1. GaHfPd in P-6m2: DFT-PBEsol cell volume per atom 16.5 Å³/atom [measured: GaHfPd (P-62c): volume 16.99 Å³/atom (293 K, diffraction)]